Calculated properties

At the HSE06 level, Cd substituting for Ru in RuO2 (space group P42/mnm) (25% Cd) (remark: doubtful: the average over energy may be far from the value at the Fermi level itself, and can even change the other way) shows a density of electronic states g(E) within roughly 0.4 eV on either side of the Fermi level of 0.221 states/eV per atom. At the r2SCAN level, the (100) face of yttrium silver selenide (YAgSe2) (space group P-421m) (6.6 Å thick) shows an E_surf of 0.5 J/m2. At the r2SCAN level, a neutral Te-on-Sn antisite (site 2 of 2) in PbSn3Te4 (space group Cmmm) (32-atom cell) shows a calculated energy gap between occupied and unoccupied states of 0.000 eV. According to HSE06, the (11-20) surface of NaLuPo2 (space group R-3m) (4.4 Å film) has an E_surf of 0.3 J/m2. At the TM level, a neutral Ga-on-Al antisite (next to 2 As and 2 P) in Ga2Al2P3As (space group Pm) (32-atom cell, from the pure elements) (remark: doubtful: it includes the strain energy of another functional's geometry) shows a formation energy E_f of 0.3 eV. At the HISS+SOC level, the (100) surface of Ba2MgAsSb (space group Cmc21) (4.7 Å film) shows a conduction band minimum below the vacuum level of 1.3 eV. According to PBEsol, MgHg2SSe2 (space group Cmc21) (remark: without LO-TO splitting) has a highest Γ-point phonon frequency of 347 cm^-1. At the HISS level, the (100) face of strontium platinum zinc germanide (SrPt2ZnGe) (space group I-4m2) (6.5 Å thick) shows a calculated VBM–CBM gap of 0.0 eV. According to HISS, the (001) surface of Fe3N2 (space group Pnma) (22.0 Å film) has a magnetic moment of 1.9 Bohr magnetons per atom. At the PBEsol+DMFT level, Ir_Rh in barium rhodium phosphide (BaRh2P2) (space group I4/mmm) (1 in every 10 substituted) shows a maximum dynamically screened moment of a d shell in the paramagnetic state of 0.079 Bohr magnetons and a largest instantaneous d-shell moment m_inst of 1.205 Bohr magnetons. At the HSE06 level, ordered In0.25Al0.125Ga0.625As0.75Sb0.25 (space group P3m1) (large pair separation) shows a calculated widest band gap in the vicinity of the Fermi level of 0.261 eV and a calculated energy gap between occupied and unoccupied states of 0.261 eV. According to r2SCAN, Cu3Pd3In2SnSb (space group Pm) has an average distance between Cu and its 11 nearest neighbours of 2.798 Å and an average distance between Pd and its 11 nearest neighbours of 2.820 Å. At the r2SCAN level, ordered Cs0.5Rb0.5Br0.5I0.5 (space group P4/mmm) shows a lattice parameter a of 5.287 Å and a lattice parameter c of 7.328 Å. According to r2SCAN+D3(BJ), SrV2O6 (space group C2/m) has a volume of 13 Å3/atom. Measurements on SrV2O6 (Pnma) find a volume of 12.49 Å³/atom (diffraction). At the r2SCAN+D3(BJ) level, Bi3Sb3Se4S2Te3 (space group P1) shows an electron effective mass m* of 0.15 mₑ. At the PBEsol level, Hg substituting for In in InGa3Al2As6 (space group P1) (1 in 4) (remark: doubtful) shows a substitution energy E_sub of 1.1 eV. At the HSE03 level, a neutral Ni vacancy in GdNi2 (space group Fd-3m) (24-atom cell) shows a net spin magnetic moment per cell of 55.56 Bohr magnetons and a largest local magnetic moment (spin contribution) of 7.337 Bohr magnetons. At the r2SCAN+D3(BJ) level, a 2D sheet of RhTeBr (space group P3m1) (3-layer) (remark: doubtful) shows an E_vac − E_VBM of 4.0 eV. According to LDA, neutral Sb_In in ordered In0.5Al0.5As0.25Sb0.75 (space group P-4m2) (supercell size: 32 atoms, reference: pure elements) (remark: doubtful: it includes the strain energy of another functional's geometry) has a formation energy E_f of 1.4 eV. At the r2SCAN+SOC level, Hf4ZrC4N (space group R3m) shows a density of electronic states g(E) within roughly 0.4 eV on either side of the Fermi level of 0.141 states/eV per atom. At the r2SCAN+SOC level, the (100) face of platinum germanide (Pt8Ge) (space group I4/mmm) (4.1 Å thick) shows a density of electronic states g(E) within roughly 0.2 eV on either side of the Fermi level of 1.506 states/eV per atom. At the SG4 level, a (11-20) film of MgLa2HfO6 (about 11 Å thick) shows an E_vac − E_VBM of 5.7 eV. At the HSE06 level, the (110) face of sodium tantalum nitride (NaTaN2) (space group I-42d) (7.5 Å thick) shows a calculated VBM–CBM gap of 1.9 eV. At the PBEsol level, the (101) surface of Ta5Mo2 (space group I4/mmm) (9.6 Å film) shows an E_surf of 3.2 J/m2.